Computed values

Calculations on δ′-niobium nitride (-2% biaxial strain in the (0001) plane) with GGA-PBEsol yield a density of states within about 0.2 eV of the Fermi level of 0.183 states/eV per atom, a mean Fermi velocity of 4.555 10⁵ m/s, a Drude plasma energy (mean over directions) of 3.249 eV, a Drude plasma energy (in the basal plane) of 3.049 eV, a Drude plasma energy (along c) of 3.615 eV and a resistivity times mean free path, ρλ (mean over directions) of 23.16 10⁻¹⁶ Ω m². Experiment gives NbN (Fm-3m) a plasma energy of 9.15 eV (film, Drude-Lorentz fit to a published dielectric function), a plasma energy of 8.89 eV (film, Drude-Lorentz fit to a published dielectric function) and a plasma energy of 7.17 eV (film, 295 K, Drude-Lorentz fit to published optical spectra).
Calculations on CdPbSnSe3 (P3m1) with GGA-PBEsol yield a bulk modulus of 60 GPa.
With HSE06@PBE, we obtain for tetragonal SnHfS₄ (I4̄) a calculated smallest direct gap of 2.754 eV.
Calculations on ω-titanium (-1.5% biaxial strain in the (0001) plane) with PET-OMat-S (machine-learned potential) yield a volume of 17 Å³ per atom. In the lab, unstrained Ti (P63/mmc) shows a volume of 17.66 Å³/atom (diffraction).
Calculations on w-boron nitride (P6₃mc) with r²SCAN yield a volume of 6 Å³ per atom. Experiment gives BN (F-43m) a volume of 5.91 Å³/atom (diffraction).
With GGA-PBEsol, we obtain for tetragonal Y₂AsPO₈ (I4̄m2) a hole mass (harmonic mean over directions) of 3.462 m_e, a shear modulus (Hill average) of 59.66 GPa, a Young's modulus (Hill average) of 156.9 GPa, a highest zone-centre vibration of the computed cell of 1009 cm⁻¹, an energy of mixing from YPO4 and YAsO4 in the I41/amd structure of 6.638 meV/atom and a Poisson's ratio (Hill average) of 0.315.
Calculations on orthorhombic Ru₂YSi₂ (Fmmm) with GGA-PBEsol yield a transverse speed of sound in a polycrystal of 3.423 km/s and an elastic Debye temperature of 448.4 K.
With GGA-PBE, we obtain for face-centered cubic platinum an elastic constant C44 of 59.54 GPa, a Poisson's ratio (Hill average) of 0.402, a longitudinal speed of sound in a polycrystal of 3.931 km/s, a transverse speed of sound in a polycrystal of 1.589 km/s and an elastic Debye temperature of 214.3 K. In experiments on Pt (Fm-3m), the C44 is 76.5 GPa (fcc), the Poisson's ratio is 0.39 (fcc, 293 K), the longitudinal speed of sound is 3.96 km/s (polycrystal, 293 K), the transverse speed of sound is 1730 m/s, or 1.73 km/s (293 K) and the Debye temperature is 234 K (fcc, bulk value).
With DFT-LDA, we obtain for graphite (carbon) (P6₃/mmc) (+1% biaxial strain in the (0001) plane, other dimensions held) a calculated band gap of 0.0 eV. Measurements on unstrained C (graphite, P63/mmc) find a band gap of 0.0 eV (0 K).
With GGA-PBEsol, we obtain for orthorhombic Pd₂Nb (Immm) a calculated band gap of 0.0 eV.
With MACE-MPA-0 (machine-learned potential), we obtain for HfZrGeSi (P4/mmm) an energy of formation of -0.6 eV per atom.
Calculations on tetragonal CuNi (P4/mmm) (on the lattice of AuCu) with GGA-PBEsol yield a net moment of 0.2 μB per atom.
With GGA-PBEsol, we obtain for rock-salt barium selenide (at 6 GPa) an elastic constant C44 of 12.09 GPa, a Poisson's ratio (Hill average) of 0.323, a longitudinal speed of sound in a polycrystal of 4.199 km/s, a transverse speed of sound in a polycrystal of 2.149 km/s and an elastic Debye temperature of 227.4 K.
Calculations on HfTa2CN2 (P3m1) with GGA-PBE yield an energy of formation of -1.0 eV per atom.
Calculations on tetragonal B₂AsSb (P4̄m2) with r²SCAN yield a calculated band gap of 1.0 eV.
With GGA-PBEsol, we obtain for HfWN2 (P-6m2) (remark: doubtful) a resistivity at 300 K of 34 μΩ cm.
Calculations on rutile tin dioxide (P4₂/mnm) (at 3 GPa) with HSE yield a calculated smallest direct gap of 2.809 eV. As measured, SnO2 (rutile, P42/mnm) at ambient pressure has a band gap of 3.5 eV.
With GGA-PBEsol, we obtain for chalcopyrite silver aluminum selenide (remark: without LO-TO splitting) a top optical phonon of 353 cm⁻¹.
With r²SCAN, we obtain for rhombohedral yttrium oxyfluoride (at 10 GPa) (remark: without LO-TO splitting) a top optical phonon of 510 cm⁻¹.
Calculations on alpha-lithium oxide with GGA-PBEsol (remark: without LO-TO splitting) yield a top optical phonon of 538 cm⁻¹. In experiments on it, the highest zone-centre phonon is 520 cm⁻¹ (antifluorite, powder, Raman spectroscopy).
Calculations on B1 sodium hydride with GGA-PBEsol yield a calculated smallest direct gap of 4.514 eV.
Calculations on NaCl-type strontium telluride (at 1 GPa) with GW (G0W0@PBE) yield a calculated smallest direct gap of 3.485 eV. Measurements on SrTe (Fm-3m) at ambient pressure find a smallest direct gap of 3.6 eV (optical spectroscopy).
Calculations on rock-salt sodium iodide (at 1 GPa) with GGA-PBE yield a hole mass (harmonic mean over directions) of 0.762 m_e.
With GGA-PBE, we obtain for rutile germanium dioxide (P4₂/mnm) (+1.5% biaxial strain in the (001) plane) a volume of 10 Å³ per atom. Measurements on unstrained GeO2 (P42/mnm) find a volume of 9.21 Å³/atom (diffraction).